CuZr (Pm-3m), +3% biaxial strain in the (111) plane; PET-OMat-S (machine-learned potential) (remark: without LO-TO splitting); highest phonon wavenumber at q = 0 (without LO–TO splitting): 171 1/cm
RhPtAl2 (P4/mmm); PBE; softest optical mode frequency at q = 0 (negative if unstable): 96.78 1/cm
HfSnSSe₃ (P3m1); PET-MAD-S 1.6+D3(BJ) (machine-learned potential); C44: 8.81 GPa; Poisson's ratio from the Hill-averaged bulk and shear moduli: 0.257
MoWTe₄ (P-6m2), +4.5% biaxial strain in the (0001) plane; GW (G0W0@LDA); theoretical electronic band gap: 0.57 eV
Ti₂TaBa₃O₉ (P4/mmm), -4.5% uniaxial strain along [100], other dimensions held; SevenNet-l3i5 (machine-learned potential); strain energy: 27.52 meV/atom; uniaxial tensile stress (negative in compression): -15.08 GPa
elemental barium (Im-3m); PBEsol; atomic volume: 58.0 Å³/atom [expt.: volume 62.50 Å³/atom (5 K, diffraction)]
Pd5Mg3 (Pbam), on the lattice of Pd5In3; PBE; average nearest-neighbor distance: 2.781 Å; average distance from the Mg site to its 12 nearest neighbors: 2.926 Å
AlGaSb₂ (C2/m), +1% biaxial strain in the (001) plane; r2SCAN (remark: doubtful); strain energy: 1.735 meV/atom
AlGaInP₃ (P3m1); PET-OMat-S (machine-learned potential); heat of formation: -0.40 eV/atom
Mg2SSe (P-4m2), -0.8% uniaxial strain along [001]; PBEsol; softest optical mode frequency at q = 0 (negative if unstable): 97.18 1/cm; ⟨ε∞⟩: 4.437; long-wavelength refractive index n∞ averaged over polarisation directions: 2.107; optical anisotropy Δn (ne − no): 0.000
HfMgSi₂O₇ (C2), -2.4% biaxial strain in the (010) plane; PBE; theoretical direct gap Eg,dir: 4.697 eV
SnNi₄Si₃ (R3); PBE; mass density: 7.004 g/cm^3; average nearest-neighbor distance: 2.370 Å; a: 6.548 Å; length of lattice vector c: 8.384 Å; average distance from the Sn site to its 7 nearest neighbors: 2.611 Å
MnP-type NiSi (Pnma), -1% biaxial strain in the (001) plane; PET-OMAD-S (machine-learned potential); atomic volume: 11.7 Å³/atom [expt.: unstrained NiSi (Pnma): volume 12.09 Å³/atom (diffraction)]
Cd₃Cs₂N₂S (P6/mmm); PET-OMat-S (machine-learned potential); softest optical mode frequency at q = 0 (negative if unstable): -183.2 1/cm
Pb₂SnCGe₂ (P3m1); r2SCAN; theoretical electronic band gap: 0.00 eV
SrH₄O₃ (Pmc2₁), +0.8% biaxial strain in the (100) plane; optB88-vdW; theoretical direct gap Eg,dir: 4.438 eV